{"compound": "LaAgPt2Al2", "space_group": "#66", "method": "DFT-HSE06", "calculated energy gap [eV]": 0.00}
{"compound": "AgScO2", "space_group": "P63/mmc", "method": "DFT-HSE06", "calculated energy gap [eV]": 3.59, "measured": "AgScO2 (R-3m): optical gap = 3.8 eV (powder, diffuse reflectance)"}
{"compound": "ZrV2GaN", "space_group": "Cmcm", "method": "DFT-HSE06", "calculated energy gap [eV]": 0.00}
{"compound": "BeZn3S4", "space_group": "P-43m", "system": "+1.6% uniaxial strain along [001]", "method": "HSEsol", "calculated energy gap [eV]": 3.83}
{"compound": "ZrNb5N6", "space_group": "#155", "method": "DFT-HSE06", "calculated energy gap [eV]": 0.00}
{"compound": "SrAuO2", "space_group": "#12", "method": "DFT-HSE06", "calculated energy gap [eV]": 2.92}
{"compound": "ordered CaHg0.5Zn0.5Te2", "space_group": "#160", "method": "r2SCAN+D4", "calculated energy gap [eV]": 0.99}
{"compound": "LuAlSi2", "space_group": "#164", "method": "HISS", "calculated energy gap [eV]": 0.00}
{"compound": "SrAgZn2Al", "space_group": "#44", "method": "DFT-PBEsol", "calculated energy gap [eV]": 0.00}
{"compound": "Pb2MnI6", "space_group": "#162", "method": "DFT-r2SCAN", "calculated energy gap [eV]": 2.86}
{"compound": "YAlF6", "space_group": "#225", "method": "RS-DDH", "calculated energy gap [eV]": 12.80}
{"compound": "Mg2Pb3S3Se2", "space_group": "#166", "system": "biaxially strained by +2% in the (10-10) plane", "method": "DFT-HSE06", "calculated energy gap [eV]": 0.90}